| Compound | Symmetry | System | Functional | Remark | Calculated energy gap [eV] | measured |
|---|---|---|---|---|---|---|
| Cs2LiInCl6 | R-3m, rhombohedral | biaxially strained by -1.6% in the (0001) plane | HSE06@PBE | - | 4.8 | - |
| W3ReS8 | Pmm2, orthorhombic | uniaxial strain ε = +2.4% along [001] | r2SCAN+D3(BJ)-ATM | - | 0.0 | - |
| ScInN2 | R-3m, rhombohedral | - | r2SCANh | - | 3.0 | - |
| TiSn3Se8 | P2/m, monoclinic | +2.25% (100) biaxial strain, out-of-plane dimension fixed | r2SCAN+D3(BJ) | - | 0.0 | - |
| norsethite BaMgC2O6 | R-3m, rhombohedral | - | HSE06@PBE | - | 6.2 | - |
| In2Sb2STe5 | - | sheet | HSE06@PBE | - | 1.0 | - |
| Ca2ZrTiO6 | Pmm2 | - | DFT (PBEsol) | - | 2.9 | - |
| tetragonal germanium dioxide | - | - | r2SCAN0 | - | 4.7 | band gap = 4.68 eV (rutile) |
| Zr3Ti5Si8 | Pmm2 | at 4 GPa | r2SCAN meta-GGA | - | 0.0 | - |
| InSe | R3m | +0.75% biaxial strain in the (0001) plane | SCAN | - | 0.5 | unstrained InSe (R3m): band gap = 1.26 eV (300 K, Photoluminescence) |
| MgHg5Se3Te3 | P3m1, trigonal | fixed MgCd5Se3Te3 cell | PBE+D3(BJ) | doubtful: the cell isn't fully relaxed | 0.0 | - |
| Ba2ZrS4 | I4/mmm, tetragonal | - | WC | - | 0.4 | - |
| BaCu3Ga4 | P4/mmm, tetragonal | biaxially strained by +1.5% in the (001) plane | r2SCAN meta-GGA | - | 0.0 | - |
| Cd2MgSeTe2 | P3m1 | +2% biaxial strain in the (0001) plane, other dimensions held | PBE0@PBE | - | 1.8 | - |
| KScO2 | R-3m | +1.6% biaxial strain in the (0001) plane | PW91 | - | 3.7 | - |
| InGaO3 | Cm, monoclinic | biaxially strained by -2.4% in the (010) plane | DFT-LDA | - | 1.6 | unstrained InGaO3 (β-Ga2O3 type, C2/m): band gap = 3.3 eV (approximate) |